Task: estimate the r2SCAN+D3 result for higher manganese silicide Mn15Si26.
Answer: net spin moment 0.02 μB/atom

Q: What does PBE give for A15 Zr3Au (space group Pm-3n)?
A: The E_f is -0.36 eV atom⁻¹.

Q: What does LAK give for Heusler HfRu2Sn (space group Fm-3m)?
A: The lattice parameter a is 6.484 Å.

Q: What does r2SCAN+rVV10 give for C15 ZrMo2 (space group Fd-3m)?
A: The lattice parameter a is 7.579 Å.
Experimentally, it has a = 7.6 Å (C15).

Task: estimate the BEEF-vdW, with its ensemble's spread result for magnesium tetraboride (space group Pnma).
Answer: E_f -0.13 eV atom⁻¹
As measured, it has a formation enthalpy of -73.67 kJ/mol, or -0.1527 eV/atom (calorimetry).

Task: estimate the optB86b-vdW result for L21 Cu2NiSn.
Answer: E_f 0.04 eV atom⁻¹
As measured, Cu2NiSn (alloy, Fm-3m) has a formation enthalpy of -56.39 kJ/mol (298 K, tin solution drop calorimetry).

Task: estimate the HLE17 result for iridium disulfide (space group Pnma) (at the r²SCAN equilibrium geometry).
Answer: calculated energy gap 0.58 eV
Measurements on IrS2 (Pnma) find an optical gap of 0.9 eV (298 K).

Task: estimate the PBE result for alpha-quartz-type gallium arsenate.
Answer: E_f -1.47 eV atom⁻¹
Experimentally, GaAsO4 (P3121) has a formation enthalpy of -240.6 kcal/mol (298 K).

Q: What does LDA give for sodium chloride (remark: without LO-TO splitting)?
A: The highest Γ-point phonon frequency is 189 cm^-1.
When NaCl (Fm-3m) is measured, the highest zone-centre phonon is 164 cm⁻¹ (film, far-infrared transmission).

Q: What does OFR2 give for D88 pentatitanium trisilicide?
A: The elastic stiffness coefficient c33 is 287 GPa, the elastic stiffness coefficient c44 is 98.7 GPa and the elastic stiffness coefficient c66 is 90.5 GPa.
As measured, it has a C33 of 268 GPa (hexagonal Ti5Si3, 298 K), a C44 of 93 GPa (hexagonal Ti5Si3, 298 K) and a C66 of 89.3 GPa (single crystal, rectangular parallelepiped resonance).

Q: What does PBE give for scheelite hafnium germanate?
A: The E_f is -2.53 eV atom⁻¹.

Q: What does r2SCAN give for RbCoF3 (space group Pm-3m) (remark: in its own antiferromagnetic order)?
A: The net spin moment is 0.00 μB/atom.

Q: What does an optimally tuned hybrid give for MgO (space group Fm-3m) (on the r2SCAN structure)?
A: The calculated direct band gap is 8.20 eV.
Experiment gives it a band gap of 7.77 eV (reflectance).

Q: What does r2SCAN+D4 give for L12 AuCu3 (space group Pm-3m)?
A: The shear modulus of a randomly oriented polycrystal is 54.5 GPa, the Young's modulus (isotropic average) is 147 GPa, the polycrystalline Poisson's ratio ν is 0.354, the elastic stiffness coefficient c11 is 210 GPa, the elastic stiffness coefficient c12 is 148 GPa and the elastic stiffness coefficient c13 is 148 GPa.
Measurements on it find a C11 of 190.7 GPa (single crystal) and a C12 of 138.3 GPa (fcc, single crystal, ordered). Measurements on AuCu3 (fcc, Fm-3m) find a Young's modulus of 114.74 GPa (polycrystal).

Task: estimate the r2SCAN result for monoclinic silver orthovanadate.
Answer: binding energy per atom relative to free atoms 4.34 eV atom⁻¹

Q: What does r2SCAN+D3 give for GaZr2 (space group I4/mcm)?
A: The mean atomic volume is 20.0 Å³ per atom.
Experimentally, it has a volume of 20.39 Å³/atom (diffraction).